Measurements on GaAs (F-43m) find a volume of 22.59 Å³/atom (diffraction). r²SCAN gives SC16 gallium(III) arsenide in Pa-3 a mean atomic volume of 21 Å³ per atom.

TASK predicts that CoMoNb2 in P4/mmm (+1.2% [001] uniaxial strain) has a magnetic moment of 0.3 Bohr magnetons per atom.

r²SCAN gives ordered In0.5Ga0.5P0.5Sb0.5 in P3m1 ([0001], [1-100] shear strain component = +2.25%) a lowest optical-branch frequency at the BZ center (negative for an imaginary mode) of 47.36 cm^-1.

HSE06+D3(BJ) predicts that Hf2WS5Te in P3m1 has a N(E) within ~0.2 eV of EF of 0.296 states/eV per atom.

r²SCAN gives CoTiGe in P-62m ((0001) in-plane biaxial strain of +3.6%, no out-of-plane cell relaxation) (remark: doubtful) a lowest optical-branch frequency at the BZ center (negative for an imaginary mode) of 39.99 cm^-1.

HSE predicts that Be2MgTe3 in Cc has a computed smallest direct gap of 3.132 eV.

PET-OMat-S (machine-learned potential) predicts that Hf2Cr3Mn in R-3m (+2.4% uniaxial strain along [11-20]) has a mean atomic volume of 15 Å³ per atom.

PET-OMat-S (machine-learned potential) gives ordered Cd0.75Hg0.25S0.5Te0.5 in P3m1 a lowest optical-branch frequency at the BZ center (negative for an imaginary mode) of 18.06 cm^-1.

GGA-PBEsol gives Pb2SnSSe2 in P-3m1 (remark: without LO-TO splitting) a highest optical phonon frequency at Γ of 202 cm^-1.

LDA+SOC gives Ni10CrV in C2/m a N(E) within ~0.4 eV of EF of 1.324 states/eV per atom, a maximum local spin moment of 0.719 μ_B and a magnitude of the largest atomic orbital magnetic moment of 0.009 μ_B.

PET-OMat-S (machine-learned potential) gives Rh2YCa in P4/mmm (remark: without LO-TO splitting) a highest optical phonon frequency at Γ of 231 cm^-1.

r²SCAN predicts that CsFrAt2 in P4/mmm has a direction-averaged optical dielectric constant of 3.448, a static refractive index n(0) averaged over directions of 1.857 and a double refraction (ne − no) of 0.000.

HSEsol+SOC gives BaRuNiAs2 in I-4m2 a N(E) within ~0.2 eV of EF of 0.445 states/eV per atom.

GW (G0W0 from r²SCAN) predicts that BiAlO3 in C2/m has a computed band gap of 4.1 eV.

HSE gives RbScTe2 in P63/mmc (+1.6% biaxial strain in the (0001) plane) a computed smallest direct gap of 2.381 eV.

SevenNet-l3i5 (machine-learned potential) predicts that ordered PbS0.2Se0.6Te0.2 in R3m has a Voigt–Reuss–Hill shear modulus of 21.49 GPa, a polycrystalline Young's modulus (Hill) of 55.55 GPa, a c11 of 71.55 GPa, a c12 of 26.88 GPa, a c13 of 35.68 GPa and a c33 of 62.56 GPa.

DFT-LDA predicts that MgZr3C in Pm-3m has a ΔHf of -0.4 eV per atom.

r²SCAN+D3(BJ) gives ThK2Br6 in P-31m (-1% [11-20] uniaxial strain) a unit-cell parameter c of 6.401 angstrom, a ρ of 3.673 g/cm3, a nearest-neighbor distance averaged over all atoms of 2.942 angstrom, a minimum first-shell coordination distance d_min of K of 3.260 angstrom, a largest K–ligand distance in the first coordination shell of 3.271 angstrom and a strain averaged over the two transverse directions of 0.324 %.

GGA-PBEsol gives In4NAs2P in P3m1 a Voigt–Reuss–Hill shear modulus of 25.90 GPa, a polycrystalline Young's modulus (Hill) of 68.76 GPa, a c11 of 98.44 GPa, a c12 of 50.71 GPa, a c13 of 43.64 GPa and a c33 of 127.5 GPa.

Experimentally, unstrained MgO (rocksalt, Fm-3m) has a highest zone-centre phonon of 396.5 cm⁻¹ (single crystal, 295 K, infrared reflectance). PET-OMAD-S (machine-learned potential) predicts that MgO (magnesia) in R3m (with the lattice vectors of ZnO) (remark: without LO-TO splitting) has a highest optical phonon frequency at Γ of 645 cm^-1.

HSE03 gives Cu2AuAsTe4 in I-42m (with the lattice vectors of AgCu2AsTe4) a computed band gap of 0.0 eV.

Experiment gives unstrained FeV (Pm-3m) a net moment of 0.41 μB/atom (roughly). r²SCAN+SOC predicts that FeV in Pm-3m (-2% biaxial strain in the (001) plane) (remark: doubtful) has a magnetic moment of 0.4 Bohr magnetons per atom.

vdW-DF-cx predicts that ordered In0.5Al0.5P0.25As0.75 in Cm has a mean atomic volume of 25 Å³ per atom.

vdW-DF3-opt1 predicts that CrAl2Ga2 in Fmmm has a bulk modulus K of 96 GPa.